First-principles data

formula & space group & system & expt. & functional & remark & cell volume per atom [Å³/atom] \\
\hline
Mg2CdI6 & C2/m & - & - & r²SCAN+D3(BJ) & - & 35.1 \\
HfZr3SnO10 & R3m & - & - & MACE-MPA-0 (machine-learned potential) & - & 11.3 \\
BaMg2P2O8 & P-3 & -3% biaxial strain in the (0001) plane & - & r²SCAN & - & 14.8 \\
MgY2Zn2Cd2 & P-1 & ordered, space group P-1, 43% unlike pairs & - & GGA-PBEsol & - & 21.5 \\
Mo3Te2S2 & C2/m & - & - & MACE-MPA-0 (machine-learned potential) & - & 19.6 \\
C16H30Si2 & P-1 & at 2 GPa & C16H30Si2 (P-1) at ambient pressure: volume = 9.78 Å³/atom (178 K, diffraction) & PET-OMAD-S+D3(BJ) (machine-learned potential) & - & 7.5 \\
LaPtGaSi & Cmcm & - & - & r²SCAN & - & 20.6 \\
Mg2TaN3 & C2/c & [010] axis strained uniaxially by -1.5% & - & mBEEF & - & 12.0 \\
Sc3Ir2Ag3 & P-62m & - & - & HSE06 & - & 18.5 \\
C4H5N3S & P-1 & - & volume = 10.78 Å³/atom (113 K, diffraction) & rVV10 & - & 10.5 \\
In3Ga3P2As4 & P3m1 & (11-20) biaxial strain, ε = +0.8% & - & SG4 & - & 24.6 \\
PbCd2SnSe4 & Pmmm & - & - & PET-OMAD-S (machine-learned potential) & - & 24.8 \\
ZrTiPd2Si2 & P-4m2 & - & - & r²SCAN & - & 17.7 \\
MgScTi4Ni6 & I4/mmm & - & - & r²SCAN & - & 14.0 \\
AlB2N2P & P3m1 & - & - & r²SCAN & - & 9.4 \\
CoWAs2 & P6_3/mmc & - & - & HSE12s & - & 14.6 \\
RuSi2 & P4/mmm & - & - & r²SCAN & - & 14.3 \\
Sn4Si7C & P3m1 & - & - & GFN1-xTB (tight binding) & - & 23.0 \\
Ba6ZrO8 & Fm-3m & - & - & rigid-ion Morse (force field) & - & 21.1 \\
C4H5N3O2 & P1 & at 6 GPa & C4H5N3O2 (P1) at ambient pressure: volume = 9.69 Å³/atom (105 K, diffraction) & HSE06+D3 & - & 7.7 \\
Sr2BiSbO4BrCl & Pm & at 8 GPa & - & HSE06 & - & 19.2 \\
PtS & P42/mmc & -1.5% biaxial strain in the (001) plane & unstrained PtS (P42/mmc): volume = 18.36 Å³/atom (diffraction) & GFN1-xTB (tight binding) & doubtful: it relaxed to a cell whose proportions differ from the given one's by over 8% & 18.4 \\
rocksalt tin monophosphide & Fm-3m & - & - & MS-B86bl & - & 21.5 \\
TbRu4Au & F-43m & - & - & SevenNet-0 (machine-learned potential) & - & 17.0 \\